Computed values

Within PBE, WP2 [C2/m, monoclinic] (ε_[010] = -3%, uniaxial) is found to have a calculated band gap E_g of 0.00 eV. Experiment gives unstrained WP2 (Cmc21) a band gap of 0 eV (a metal, no gap). MoAlGe [P3212, trigonal] ((0001) plane strained biaxially by -1.2%) was studied in PBEsol, where its calculated band gap E_g equals 0.00 eV. fct CoPt (ferromagnetic configuration) was studied in PBE, where its calculated band gap E_g equals 0.00 eV. Experimentally, CoPt (phase not stated) has a band gap of 0 eV (metallic, no gap). Within PBE0@PBE, Ge4S2SeTe [Pm, monoclinic] is found to have a calculated band gap E_g of 1.47 eV. La2Sb [I4/mmm, tetragonal] was studied in HSE06, where its calculated band gap E_g equals 0.00 eV. In the lab, La2Sb (I4/mmm) shows a band gap of 0 eV (a metal, no gap). CdSiAsBr [P3m1, trigonal] (at the lattice parameters of CdSiAsCl) was studied in rev-vdW-DF2, where its calculated band gap E_g equals 0.00 eV. Within HSEsol, Ca2CdH6 [I4/mmm, tetragonal] is found to have a calculated band gap E_g of 0.56 eV. B4PAsSb2 [Pm, monoclinic] was studied in PBE, where its calculated band gap E_g equals 0.52 eV.